Computed values

compound, space group, case, functional, remark, volume [Å^3/atom], measured
As4SiS8, F-43m, under 2 GPa pressure, r2SCAN, -, 21.3, -
BaMn2SbAs, I4mm, -, PBEsol, not the ground state, 21.4, -
VNi2Ga, Fm-3m, -, WC, -, 11.9, volume 12.23 Å³/atom (diffraction)
ordered Ge0.5Sn0.5O2, Cmmm, -, r2SCAN, -, 10.7, -
Mn2HfGeN4, Cm, -, r2SCAN, not the ground state, 14.9, -
LiO, P-6m2, at 4 GPa, PBEsol, -, 7.8, LiO (P63/mmc) at ambient pressure: volume 8.37 Å³/atom (diffraction)
Ca2PdNiZn, Imm2, +3% biaxial strain in the (001) plane, r2SCAN, -, 20.8, -
Ru2CuAg, Pmmm, -, LDA, -, 13.5, -
Rb4Li2BiSb, Amm2, +1.5% uniaxial strain along [001], PET-OMat-S (machine-learned potential), -, 41.8, -
CuGeSbTe, R3m, -, r2SCAN, -, 27.2, -
CrMoNi8, P4/m, -, r2SCAN, -, 10.9, -
A15 V3Ga, -, -, MACE-MPA-0 (machine-learned potential), -, 13.7, -
antiperovskite K3AuO, -, -, SevenNet-0 (machine-learned potential), -, 30.2, volume 28.78 Å³/atom (diffraction)
Ti2WB6, R-3m, -, PET-OMat-S (machine-learned potential), -, 8.6, -
ZnAlAsS, R3m, -, r2SCAN, -, 21.3, -
Ta3VW4, P4/mmm, -, HSE06, -, 16.2, -
Ba2HgO2Br2, C2/m, [001] axis strained uniaxially by +2.4%, SevenNet-l3i5+D3(BJ) (machine-learned potential), -, 27.1, -
Ti3NbAl4, Pm, -, OFR2, -, 16.0, -
BaOsO3, Pm-3m, -, r2SCAN, -, 12.9, -
A15 V3Si, Pm-3n, -, LDA, -, 12.3, volume 13.03 Å³/atom (diffraction)
RePt3, I4/mmm, -, r²SCAN+SOC, -, 14.9, -
PdAuAgIn, I-4m2, -3.6% (100) biaxial strain, r²SCAN+SOC, -, 17.0, -
CaF2, Fm-3m, +3% biaxial strain in the (110) plane, N12, -, 13.6, unstrained CaF2 (Fm-3m): volume 13.59 Å³/atom (diffraction)
Nb5Mo, Cmmm, [010] axis strained uniaxially by -1.2%, TM, -, 17.4, -